Simulation summary

We ran HSE06 on tetragonal intermetallic Ta2MnPd9 (P4/mmm, #123) and found that its DOS within ~0.4 eV of E_F is 0.342 states/eV per atom, its spin polarization near the Fermi level is 11.00 % and its maximum spin magnetic moment on a single atom is 4.584 μ_B.
When trigonal tantalum niobium molybdenum carbide TaNb6MoC4 (P3m1, #156) is calculated with r²SCAN+SOC, the DOS within ~0.4 eV of E_F is 0.388 states/eV per atom.
When orthorhombic intermetallic Ni7LiCu4 (Pmm2, #25) is calculated with r2SCAN, the DOS within ~0.4 eV of E_F is 0.842 states/eV per atom, the spin polarization near the Fermi level is -57.21 % and the maximum spin magnetic moment on a single atom is 0.583 μ_B.
When Ti2RhNiAg2Al2 (P4mm) is calculated with PBEsol, the DOS within ~0.4 eV of E_F is 0.573 states/eV per atom and the energy difference ΔE with respect to the P-4m2 ordered configuration is 61.98 meV atom⁻¹.
When orthorhombic manganese cobalt silicide Mn2CoSi3 (Cmmm, #65) is calculated with PBEsol+SOC, the DOS within ~0.4 eV of E_F is 0.646 states/eV per atom, the maximum spin magnetic moment on a single atom is 1.717 μ_B and the largest orbital moment magnitude on any atom is 0.040 μ_B.
We ran r2SCAN on orthorhombic Fe4GaIr2Ru2Ti4Zn3 (Fmm2, #42) (under 2 GPa) (remark: doubtful) and found that its DOS within ~0.4 eV of E_F is 0.653 states/eV per atom, its spin polarization near the Fermi level is -43.65 % and its maximum spin magnetic moment on a single atom is 2.380 μ_B.
We ran PBEsol on orthorhombic intermetallic La2GaAl2Sn (Imm2, #44) and found that its DOS within ~0.4 eV of E_F is 0.459 states/eV per atom and its energy per atom referenced to the P-6m2-ordered phase with 25% unlike pairs is -24.49 meV atom⁻¹.
When Cu2Al9 (P21/c) (+4.5% shear strain between [010] and [100]) is calculated with PBEsol, the DOS within ~0.4 eV of E_F is 0.347 states/eV per atom and the shear stress is 1.555 GPa.
When orthorhombic intermetallic W4Cr3ReSn4 (Amm2, #38) is calculated with r2SCAN, the DOS within ~0.4 eV of E_F is 0.465 states/eV per atom.
When trigonal niobium platinum sulfide NbPt3S8 (P-3m1, #164) (+2.4% isotropic strain within the (0001) plane) is calculated with rev-vdW-DF2, the DOS within ~0.4 eV of E_F is 0.260 states/eV per atom, the strain-induced change in total energy is 12.62 meV atom⁻¹ and the average in-plane stress (tensile positive) is 4.485 GPa.
When trigonal titanium tungsten selenide TiW4Se10 (P-3m1, #164) is calculated with MGGAC, the DOS within ~0.4 eV of E_F is 0.434 states/eV per atom.
We ran N12 on LTO La2NiO4 (under 10 GPa) and found that its DOS within ~0.4 eV of E_F is 0.239 states/eV per atom, its spin polarization near the Fermi level is -42.21 % and its maximum spin magnetic moment on a single atom is 0.375 μ_B. In the lab, La2NiO4 (Cmce) at ambient pressure shows an ordered moment of 1.7 μB (for Ni, roughly, by neutron diffraction).